Within LDA, monoclinic In₃S₂Se₂ (space group C2/m) (-1.5% isotropic strain within the (001) plane) is found to have a theoretical energy gap of 0.00 eV.
Within r²SCAN, MgCd4Te3S2 (space group Cm) (remark: doubtful) is found to have a mean electronic dielectric constant ε_∞ of 6.264 and a directionally averaged long-wavelength refractive index of 2.503.
rhombohedral CdCs₂K₂P₂ (space group R3̄m) was studied in PBEsol, where its volume per atom equals 39.4 Å³ per atom.
tetragonal Ag₂HgS₄Si (space group I4̄2m) was studied in HSE06, where its theoretical energy gap equals 1.56 eV.
Within r2SCAN+D3(BJ)-ATM, Mg2Pd3Sb (space group P-3m1) is found to have a volume per atom of 16.4 Å³ per atom.
BaPt3Cu2 (space group P6/mmm) was studied in PBEsol, where its single-crystal elastic constant C33 equals 247.7 GPa, its single-crystal elastic constant C44 equals 62.84 GPa, its ν_VRH equals 0.305, its isotropic aggregate V_P equals 4.195 km/s, its transverse acoustic velocity v_T in polycrystalline form equals 2.220 km/s and its Debye temperature from elastic wave velocities equals 284.1 K.
Within LDA, Cu2TlGaSe4 (space group I-42m) is found to have a single-crystal elastic constant C44 of 35.17 GPa, a ν_VRH of 0.339, an isotropic aggregate V_P of 3.932 km/s, a transverse acoustic velocity v_T in polycrystalline form of 1.939 km/s and a Debye temperature from elastic wave velocities of 228.5 K.
trigonal CdS₄Se₂Zn₅ (space group P3m1) (P = 2 GPa) was studied in PBEsol, where its lowest ω_opt(Γ) (< 0 if imaginary) equals 29.54 cm^-1, its mean electronic dielectric constant ε_∞ equals 6.564, its directionally averaged long-wavelength refractive index equals 2.562 and its n_e − n_o equals 0.012.
Experiment gives unstrained Co2MnSi (L21, Fm-3m) an ordered moment of 3.6 μB (for Mn). Within v2-sregTM, L21 Co₂MnSi ((110) plane strained biaxially by +4.5%, remaining dimensions unchanged) is found to have a near-Fermi-level density of states (DOS, window half-width ≈ 0.2 eV) of 0.347 states/eV per atom, a mean carrier speed at the Fermi energy of 4.668 10⁵ m/s, a spin polarization near the Fermi level of 97.96 % and a largest atomic spin magnetic moment of 3.074 μB.
Measurements on MgSiN2 (Pna21) find a smallest direct gap of 6.35 eV (film, optical transmittance). chalcopyrite magnesium silicon nitride (P = 20 GPa) was studied in HSE06, where its theoretical minimum vertical band gap equals 5.045 eV.
trigonal Pb₂Se₅Sn₄Te (space group P3m1) was studied in PBEsol, where its formation energy from the elements equals -0.45 eV per atom.
Within r²SCAN, rhombohedral Au₂BaMg (space group R3̄m) is found to have a unit-cell edge length a of 4.716 Å, a unit cell dimension c of 16.80 Å, a mass per unit volume of 8.554 g/cc and an average nearest-neighbor distance of 2.941 Å.
Fr2LiScBr2Cl4 (space group I4/mmm) was studied in AM05 (remark: doubtful), where its electron effective mass m* equals 2.78 m₀.
orthorhombic As₂CoMnSr (space group F222) was studied in PBEsol+DMFT, where its largest lasting magnetic moment of any d shell in the paramagnetic regime equals 1.370 μB, its max. instantaneous d moment equals 2.400 μB and its quasiparticle mass renormalisation equals 2.201.
La2TiTe (space group R-3m) (on the lattice of La2IrTe) was studied in PBEsol, where its magnetic moment per atom equals 0.49 μB per atom.
Within PBEsol, tetragonal F₄Lu₃S₄Sc (space group I4mm) is found to have a compression modulus of 122 GPa.
MgCdZnS3 (space group R3m) (-2% uniaxial strain along [11-20]) was studied in r²SCAN, where its lowest ω_opt(Γ) (< 0 if imaginary) equals 43.58 cm^-1, its mean electronic dielectric constant ε_∞ equals 4.823 and its directionally averaged long-wavelength refractive index equals 2.196.
In the lab, InTaO4 (P2/c) shows a volume of 11.98 Å³/atom (diffraction). cubic InTaO₄ (indium tantalate) (space group F4̄3m) was studied in LDA, where its volume per atom equals 28.9 Å³ per atom.
rhombohedral Mg₃O₄Zn (space group R3̄m) (uniaxially strained by +1.6% along [11̄00]) was studied in HSE06, where its theoretical minimum vertical band gap equals 5.119 eV.
monoclinic Nb₅Pt (space group C2/m) was studied in r2SCAN+SOC, where its volume per atom equals 17.5 Å³ per atom.
Within vdW-DF3-opt2, cubic AuNi (space group Pm3̄m) is found to have a volume per atom of 13.8 Å³ per atom.
When unstrained B (phase not stated) is measured, the band gap is 1.5 eV (0 K). α-B (space group R-3m) (+1.5% uniaxial strain along [11-20]) was studied in TPSS, where its theoretical energy gap equals 1.59 eV.
Ca6MgCd3Al2 (space group I4mm) was studied in r2SCAN+SOC, where its formation energy from the elements equals -0.27 eV per atom.
Within HSE06, orthorhombic AuCuZn₂ (space group Pmmn) is found to have a near-Fermi-level density of states (DOS, window half-width ≈ 0.4 eV) of 0.211 states/eV per atom.